{"compound": "SnGe2Si5", "space_group": "Pmm2", "method": "DFT (LDA)", "volume per atom [A^3/atom]": 21.8}
{"compound": "InGaB₂As₄", "space_group": "Cm", "system": "external pressure of 10 GPa", "method": "DFT (r2SCAN)", "volume per atom [A^3/atom]": 17.3}
{"compound": "Sc-Cu-Al compound Sc₂CuAl₃", "space_group": "P3m1", "method": "PET-OMAD-S (machine-learned potential)", "volume per atom [A^3/atom]": 17.4}
{"compound": "Y-Au-Sn-Al compound YAu₂SnAl", "space_group": "P4/nmm", "method": "DFT (r2SCAN)", "volume per atom [A^3/atom]": 21.3}
{"compound": "MgSbAlTe₄", "space_group": "I4̄", "method": "DFT (PBEsol)", "volume per atom [A^3/atom]": 33.2}
{"compound": "Hf₄SnS₃Se₇", "space_group": "P3m1", "method": "HSE06+D3", "volume per atom [A^3/atom]": 24.9}
{"compound": "titanium tin platinum selenide TiSnPtSe₆", "space_group": "P312", "system": "external pressure of 2 GPa", "method": "r²SCAN+rVV10", "volume per atom [A^3/atom]": 22.9}
{"compound": "Cs-Rb-Cu-Sn compound CsRb₃Cu₂Sn₂", "space_group": "Pm", "system": "-0.5% (010) biaxial strain", "method": "DFT (r2SCAN)", "volume per atom [A^3/atom]": 39.4}
{"compound": "orthorhombic perovskite CaTiO₃", "method": "DFT (PBEsol)", "volume per atom [A^3/atom]": 11.0, "experiment": "volume 11.18 Å³/atom (diffraction)"}
{"compound": "Li₂GeI₄", "space_group": "I4/mmm", "method": "BEEF-vdW", "volume per atom [A^3/atom]": 38.0}
{"compound": "iron iridium silicide FeIr₄Si₂", "space_group": "R3̄m", "method": "DFT (PBEsol)", "volume per atom [A^3/atom]": 13.8}
{"compound": "VWB4", "space_group": "Pmmm", "system": "-1% uniaxial strain along [100]", "method": "HISS+SOC", "volume per atom [A^3/atom]": 8.0}
{"compound": "Rh-In-Cu compound RhInCu₂", "space_group": "Pmm2", "method": "WC", "volume per atom [A^3/atom]": 14.3}
{"compound": "zinc titanium oxide ZnTi₂O₄", "space_group": "Fd3̄m", "method": "PET-MAD-S 1.6 (machine-learned potential)", "volume per atom [A^3/atom]": 10.7}
{"compound": "Cr-Rh-Pt-Pd compound CrRhPtPd", "space_group": "P4mm", "system": "+3% (100) biaxial strain", "method": "MACE-MPA-0 (machine-learned potential)", "volume per atom [A^3/atom]": 15.0}
{"compound": "In-Ni-Cu-Sn compound InNi₈CuSn₂", "space_group": "P3m1", "method": "DFT (r2SCAN)", "volume per atom [A^3/atom]": 12.7}
{"compound": "TaW3Cu2", "space_group": "Cmmm", "system": "-1.5% uniaxial strain along [010]", "method": "hybrid DFT (HSE06)", "volume per atom [A^3/atom]": 14.9}
{"compound": "indium gallium aluminum phosphide InGa₄AlP₆", "space_group": "Pmm2", "system": "+3% uniaxial deformation along [001]", "method": "GFN1-xTB (tight binding)", "volume per atom [A^3/atom]": 22.9}
{"compound": "C₃₂H₃₄N₂O₂S₂", "space_group": "P1̄", "method": "PET-OMat-S+D3(BJ) (machine-learned potential)", "volume per atom [A^3/atom]": 9.1, "experiment": "volume 9.44 Å³/atom (173 K, diffraction)"}
{"compound": "Sr-Ni-Pb compound SrNiPb₂", "space_group": "Cmcm", "method": "SevenNet-l3i5 (machine-learned potential)", "volume per atom [A^3/atom]": 27.7}
{"compound": "Pb2ScO3F", "space_group": "P4/nmm", "method": "WC", "volume per atom [A^3/atom]": 15.3}
{"compound": "Zn₃STe₂", "space_group": "P3m1", "method": "Stillinger-Weber (force field)", "volume per atom [A^3/atom]": 25.5}
{"compound": "Ta2Ru", "space_group": "C2/m", "system": "+2.4% uniaxial strain along [100]", "method": "DFT (PBEsol)", "volume per atom [A^3/atom]": 16.4}
{"compound": "Ti-Pt-Al compound Ti₆PtAl₂", "space_group": "P6̄2m", "method": "DFT (r2SCAN)", "volume per atom [A^3/atom]": 16.8}